Computed values

rhombohedral bismuth(III) iodide; HSE06@PBE; calculated lowest direct bandgap 2.986 eV; vs measured: smallest direct gap = 1.96 eV (single crystal, spectroscopic ellipsometry)
Zr2HfO6 (I4/mmm), at 1.5 GPa; vdW-DF-cx; calculated lowest direct bandgap 3.558 eV
Sr2NBr (strontium nitride bromide) (R-3m, rhombohedral), on the lattice of Sr2NCl; rSCAN; calculated lowest direct bandgap 2.111 eV
Mo4S5SeTe2 (Cm), +0.75% biaxial strain in the (100) plane; PBE+rVV10L; calculated lowest direct bandgap 0.673 eV
ordered In1.5Al0.5O3 (R3, rhombohedral), +1.8% shear strain between [1-100] and [0001]; DFT-PBE; calculated lowest direct bandgap 1.657 eV
MoSSe (P63mc, hexagonal); DFT (LDA); calculated lowest direct bandgap 1.576 eV
delafossite copper indium oxide, +0.75% biaxial strain in the (0001) plane; PBE0; calculated lowest direct bandgap 3.123 eV
ScAlO3 (scandium orthoaluminate) (P63/mmc, hexagonal); DFT-HSE06; calculated lowest direct bandgap 6.300 eV
ordered In0.5Ga0.5N (Cm, monoclinic), +1.5% uniaxial strain along [010]; HSE06@PBE; calculated lowest direct bandgap 1.338 eV; vs measured: In0.5Ga0.5N (alloy, wurtzite, P63mc): band gap = 1.75 eV (film, 295 K, optical absorption)
ReSSe (P-1, triclinic), -2% biaxial strain in the (001) plane; HSE06@PBE; calculated lowest direct bandgap 1.898 eV; vs measured: unstrained ReSSe (alloy, P-1): optical gap = 1.39 eV (exciton peak in optical absorption)
body-centered tetragonal zinc monoxide; DFT-PBEsol; calculated lowest direct bandgap 0.685 eV; vs measured: ZnO (P63mc): band gap = 3.44 eV
PbHgSe2 (P3m1, trigonal); HSE06@PBE; calculated lowest direct bandgap 1.289 eV
GeSi11 (Cm, monoclinic); HSE06@PBE; calculated lowest direct bandgap 1.212 eV
SnSi3O8 (Immm), -2% biaxial strain in the (001) plane; HSE06@PBE; calculated lowest direct bandgap 5.777 eV
MgCd2ZnO4 (Pm), +1.6% biaxial strain in the (100) plane; HSE06@PBE; calculated lowest direct bandgap 2.055 eV
FeCl3 (iron trichloride), isolated sheet; HSE03; calculated lowest direct bandgap 2.773 eV; largest local magnetic moment (spin contribution) 4.088 μB
Nb2O5 (diniobium pentoxide) (Pbam, orthorhombic), +0.5% uniaxial strain along [010]; revTPSS; calculated lowest direct bandgap 2.775 eV; vs measured: unstrained Nb2O5 (orthorhombic, Pbam): band gap = 3.5 eV
In2Ga3AlAs6 (P3m1, trigonal); DFT-r2SCAN; calculated lowest direct bandgap 0.334 eV
InAl2Sb3 (P1, triclinic), +4.5% uniaxial strain along [001]; PBE+D3(BJ); calculated lowest direct bandgap 0.465 eV
BaSrHf2O6 (P4/mmm, tetragonal); DFT-HSE06; calculated lowest direct bandgap 5.522 eV
TiO2 (titanium(IV) oxide) (C2221, orthorhombic); revPBE; calculated lowest direct bandgap 3.220 eV; vs measured: TiO2 (anatase, I41/amd): smallest direct gap = 3.5 eV
Rb2S3 (dirubidium trisulfide) (Cmc21, orthorhombic), -1% biaxial strain in the (100) plane; HSE06@PBE; calculated lowest direct bandgap 2.360 eV
Na2LaYO4 (C2/m, monoclinic), -3% uniaxial strain along [100]; HSE06@PBE; calculated lowest direct bandgap 5.818 eV
Si2GeO6 (C2, monoclinic); HSE06@PBE; calculated lowest direct bandgap 6.667 eV
K4PbI6 (Pbam), +1% uniaxial strain along [001]; HSE06@PBE; calculated lowest direct bandgap 3.846 eV
ordered In0.5Ga0.5P (P3m1, trigonal); HSE06@PBE; calculated lowest direct bandgap 1.375 eV; vs measured: In0.5Ga0.5P (alloy, F-43m): band gap = 1.85 eV (direct)
Ga2AlPAs2 (P3m1, trigonal); DFT-PBE; calculated lowest direct bandgap 0.785 eV
WSSe (Cm, monoclinic); GFN1-xTB (tight binding); calculated lowest direct bandgap 1.811 eV; vs measured: WSSe (alloy, P63/mmc): optical gap = 1.77 eV (1 layer, micro-photoluminescence peak)
KTaF6 (potassium hexafluorotantalate(V)) (P42/mcm, tetragonal); DFT-PBEsol; calculated lowest direct bandgap 6.394 eV
ordered In0.5Ga0.5S (P-6m2, hexagonal), +1.5% uniaxial strain along [0001]; HSE06@PBE; calculated lowest direct bandgap 1.923 eV
InAlO3 (I4/mcm, tetragonal); AM05; calculated lowest direct bandgap 0.854 eV
Tl2InGaSe4 (I-42m, tetragonal), +1.5% uniaxial strain along [001]; DFT-PBEsol; calculated lowest direct bandgap 0.607 eV